{"compound": "C6ClI2N3O6", "space_group": "C2", "method": "SevenNet-0+D3(BJ) (machine-learned potential)", "volume per atom [Å^3/atom]": 19.2}
{"compound": "BeMg3S4", "space_group": "I-42m", "method": "HSE06", "volume per atom [Å^3/atom]": 20.3}
{"compound": "CoAg2PdIn2", "space_group": "P3m1", "method": "PET-OMat-S (machine-learned potential)", "volume per atom [Å^3/atom]": 17.4}
{"compound": "InB2N2P", "space_group": "P3m1", "method": "r2SCAN", "volume per atom [Å^3/atom]": 11.1}
{"compound": "YAu2Al", "space_group": "Fm-3m", "method": "LDA", "volume per atom [Å^3/atom]": 18.6}
{"compound": "HgZn4SeTe4", "space_group": "P1", "method": "PBEsol", "volume per atom [Å^3/atom]": 27.9}
{"compound": "Y4Si5Ge3", "space_group": "C2", "method": "r2SCAN", "volume per atom [Å^3/atom]": 20.1}
{"compound": "Sn2Zn2SrBa", "space_group": "P-3m1", "system": "(0001)-plane biaxial strain: -0.8%", "method": "MACE-MPA-0 (machine-learned potential)", "volume per atom [Å^3/atom]": 30.0}
{"compound": "Ag2Mo2O7", "space_group": "P-1", "system": "-2% biaxial strain in the (100) plane", "method": "PBEsol", "volume per atom [Å^3/atom]": 13.1, "experiment": "unstrained Ag2Mo2O7 (P-1): volume = 13.37 Å³/atom (diffraction)"}
{"compound": "CoAu2Al2", "space_group": "I4/mmm", "method": "EAM (force field)", "volume per atom [Å^3/atom]": 15.8}
{"compound": "Pd2CoTi2Si4", "space_group": "P-3m1", "system": "under uniaxial strain of +0.8% in the [11-20] direction", "method": "PBEsol", "volume per atom [Å^3/atom]": 15.3}
{"compound": "Zr2Al2TeSe", "space_group": "P4mm", "system": "(110)-plane biaxial strain: -1%", "method": "PBEsol", "volume per atom [Å^3/atom]": 21.3}
{"compound": "AlGaS2", "space_group": "I4/mcm", "method": "MACE-MPA-0 (machine-learned potential)", "volume per atom [Å^3/atom]": 21.1}
{"compound": "C5H12N2S", "space_group": "P2_1/c", "system": "at p = 2 GPa", "method": "rVV10", "remark": "doubtful: the cell isn't fully relaxed", "volume per atom [Å^3/atom]": 7.8, "experiment": "C5H12N2S (P21/c) at ambient pressure: volume = 9.82 Å³/atom (293 K, diffraction)"}
{"compound": "Pb7S5Se2", "space_group": "C2/m", "method": "r2SCAN", "volume per atom [Å^3/atom]": 27.4}
{"compound": "Ge3Si", "space_group": "C2/m", "system": "under uniaxial strain of +1.5% in the [100] direction", "method": "r2SCAN", "volume per atom [Å^3/atom]": 22.3}
{"compound": "NbTaN", "space_group": "P4/nmm", "method": "PET-OMat-S (machine-learned potential)", "volume per atom [Å^3/atom]": 13.4}
{"compound": "Sn7S6Se", "space_group": "R-3", "method": "PBEsol", "volume per atom [Å^3/atom]": 24.0}
{"compound": "Pt4K2SeS5", "space_group": "Cm", "method": "PBEsol", "volume per atom [Å^3/atom]": 23.1}
{"compound": "PtVSe3Te", "space_group": "Cm", "method": "rev-vdW-DF2", "volume per atom [Å^3/atom]": 21.9}
{"compound": "Pt2Hf2S3Se5", "space_group": "P3m1", "system": "under uniaxial strain of -2% in the [1-100] direction", "method": "rev-vdW-DF2", "volume per atom [Å^3/atom]": 22.1}
{"compound": "MnAcTeO6", "space_group": "P-31c", "method": "SevenNet-0 (machine-learned potential)", "volume per atom [Å^3/atom]": 14.9}
{"compound": "CdMgGe2O4", "space_group": "Pmm2", "method": "MACE-MPA-0 (machine-learned potential)", "volume per atom [Å^3/atom]": 15.5}
{"compound": "HfPt2", "space_group": "I4/mmm", "method": "SOGGA", "volume per atom [Å^3/atom]": 16.6}